{"formula": "CdNaTlS2", "sg": "#13", "xc": "HSE06 hybrid DFT", "calculated energy band gap [eV]": 2.3}
{"formula": "PtSnS4", "sg": "#12", "case": "at the lattice parameters of SnPtSe4", "xc": "HSE06 hybrid DFT", "calculated energy band gap [eV]": 2.0}
{"formula": "AlZnCoRh", "sg": "#216", "xc": "HSE06 hybrid DFT", "calculated energy band gap [eV]": 0.0}
{"formula": "AuSrGe2", "sg": "#63", "case": "(001) in-plane biaxial strain of +1%", "xc": "BLYP", "calculated energy band gap [eV]": 0.0}
{"formula": "PbRh2As", "sg": "#26", "xc": "HSE06 hybrid DFT", "calculated energy band gap [eV]": 0.0}
{"formula": "CrVTa3N5", "sg": "#160", "xc": "HISS", "calculated energy band gap [eV]": 0.0}
{"formula": "Bi2InAg2", "sg": "#11", "xc": "r2SCAN meta-GGA", "calculated energy band gap [eV]": 0.0}
{"formula": "Pd6CoTa", "sg": "#187", "case": "at the lattice parameters of TaNbPd6", "xc": "HSE06 hybrid DFT", "calculated energy band gap [eV]": 0.0}
{"formula": "CsCl-type CoSi", "sg": "Pm-3m", "case": "-3% biaxial strain in the (001) plane", "xc": "WC", "calculated energy band gap [eV]": 0.0}
{"formula": "scandium niobate", "sg": "#65", "case": "+0.8% axial strain in the [100] direction", "xc": "HSE06 hybrid DFT", "calculated energy band gap [eV]": 3.6, "experiment": "unstrained ScNbO4 (monoclinic wolframite-type, P2/c): band gap = 4.8 eV (powder, UV-vis diffuse reflectance)"}
{"formula": "Ag2SiSe3", "sg": "Cc", "case": "at 3 GPa", "xc": "HSE06 hybrid DFT", "calculated energy band gap [eV]": 2.1}
{"formula": "C6HF5O", "sg": "#9", "case": "-1% axial strain in the [100] direction", "xc": "PBEsol0", "calculated energy band gap [eV]": 5.0}
{"formula": "SnVTa2Se8", "sg": "#156", "xc": "rev-vdW-DF2", "calculated energy band gap [eV]": 0.0}
{"formula": "W4Se5Te3", "sg": "#156", "case": "(0001) in-plane biaxial strain of -1%", "xc": "GW (G0W0@PBE)", "calculated energy band gap [eV]": 0.6}
{"formula": "Ni3Co3Fe", "sg": "#176", "case": "(0001) in-plane biaxial strain of -3.6%", "xc": "HSE06 hybrid DFT", "calculated energy band gap [eV]": 0.0}
{"formula": "Sr4RhAg3", "sg": "R-3m", "case": "on the lattice of Ca4RhAg3", "xc": "HSE06 hybrid DFT", "calculated energy band gap [eV]": 0.0}
{"formula": "MgGeTe2", "sg": "#123", "xc": "GGA-PBEsol", "calculated energy band gap [eV]": 0.0}
{"formula": "MgGa2SSe3", "sg": "P1", "case": "+1% uniaxial strain along [001]", "xc": "mTASK", "calculated energy band gap [eV]": 3.9}
{"formula": "Rb2CaBr2I2", "sg": "I4/mmm", "xc": "DD-r²SCANH", "calculated energy band gap [eV]": 6.4}
{"formula": "rosiaite-type lead metaantimonate", "xc": "r2SCAN meta-GGA", "calculated energy band gap [eV]": 2.5, "experiment": "band gap = 3.54 eV (powder, UV-vis diffuse reflectance)"}
{"formula": "HgS", "sg": "R3m", "case": "on the lattice of CdS", "xc": "BEEF-vdW", "calculated energy band gap [eV]": 0.0, "experiment": "unstrained HgS (trigonal): band gap = 2.0 eV (approximate value)"}
{"formula": "PrRuSi", "sg": "P4/nmm", "xc": "HSE06 hybrid DFT", "calculated energy band gap [eV]": 0.0}
{"formula": "TaTi4C5", "sg": "#87", "case": "at the lattice parameters of Zr4TaC5", "xc": "PBEsol+DMFT", "calculated energy band gap [eV]": 0.0}
{"formula": "double perovskite AgCs2AsCl6", "case": "at the lattice parameters of Cs2AgSbCl6", "xc": "GGA-PBEsol", "calculated energy band gap [eV]": 1.2}
{"formula": "CaTaNbFe3", "sg": "I4/mmm", "case": "on the lattice of CaTaNbRu3", "xc": "GGA-PBEsol", "remark": "doubtful", "calculated energy band gap [eV]": 0.0}
{"formula": "Bi4P4Se8TeS3", "sg": "#6", "xc": "HSE06+D3(BJ)", "calculated energy band gap [eV]": 0.3}
{"formula": "PtAg", "sg": "Pmmn", "xc": "GGA-PBEsol", "calculated energy band gap [eV]": 0.0}
{"formula": "Al5FeHf", "sg": "#123", "case": "under an applied pressure of 10 GPa", "xc": "HSE12", "calculated energy band gap [eV]": 0.0}
{"formula": "Cu2GeO3", "sg": "#44", "xc": "GGA-PBEsol", "calculated energy band gap [eV]": 0.0}
{"formula": "C28H14Br2N4", "sg": "P-1", "xc": "M06-SX", "calculated energy band gap [eV]": 0.4}
{"formula": "MgSrO4", "sg": "#5", "case": "(100) in-plane biaxial strain of +1.5%", "xc": "TASK", "calculated energy band gap [eV]": 4.4}
{"formula": "NbScY2O7", "sg": "#63", "xc": "HSE06 hybrid DFT", "calculated energy band gap [eV]": 4.3}